Task: estimate the MS-B86bl result for NiAs-type ScTe.
Answer: volume per atom 25.9 Å^3/atom

Q: What does PET-OMat-S (machine-learned potential) give for rock-salt BAs?
A: The volume per atom is 12.2 Å^3/atom.
As measured, BAs (F-43m) has a volume of 13.63 Å³/atom (diffraction).